Simulation summary

TiBiS₂ [P6̄m2], on the lattice of TiBiSe2
functional: PBEsol
remark: without LO-TO splitting
highest-frequency Γ mode without LO–TO splitting: 365 cm-1

Sc₂GaN₃ [C2/m], on the lattice of Sc2InN3
functional: PBEsol
average nearest-neighbor distance ⟨d_NN⟩: 2.211 Å
mean bond length between the Ga site and its 6 nearest neighbours: 2.241 Å

YFeB2O6 [R-3]
functional: PET-OMat-S (machine-learned potential)
remark: not the ground state; without LO-TO splitting
highest-frequency Γ mode without LO–TO splitting: 1192 cm-1

Cd₅HgZn₂Te₈ [P3m1]
functional: MS0
calculated smallest direct gap: 0.456 eV

Ga₃AlP₄ [P4̄m2], -1.5% biaxial strain in the (001) plane
functional: GFN1-xTB (tight binding)
volume per atom: 21.9 Å^3/atom

ZnSnF₆ [R3̄], -3% biaxial strain in the (0001) plane
functional: PET-OMat-S (machine-learned potential)
volume per atom: 14.0 Å^3/atom
experiment: unstrained ZnSnF6 (R-3): volume = 13.55 Å³/atom (diffraction)

NaBiS₂ [I4₁/amd]
functional: PET-OMat-S (machine-learned potential)
E_f: -0.73 eV/atom

MgPdZn₂ [P4/mmm]
functional: SevenNet-0 (machine-learned potential)
remark: without LO-TO splitting
highest-frequency Γ mode without LO–TO splitting: 246 cm-1